| crystal | space group | case | functional | remark | result | observed |
|---|---|---|---|---|---|---|
| Ca₃LaFe₄C₄ | I4mm | -0.5% biaxial strain in the (100) plane | r²SCAN | without LO-TO splitting | top optical phonon 636 cm-1 | - |
| W₂RhC | P6₃/mmc | - | PBEsol | - | energy of formation -0.03 eV/atom | - |
| ZrSiO4 | P63mc | - | PBEsol | - | calculated band gap 5.02 eV | ZrSiO4 (I41/amd): band gap = 7.1 eV (estimate from synchrotron-excited luminescence spectra) |
| ScHfIr₂ | C2/m | - | N12 | - | calculated band gap 0.00 eV | - |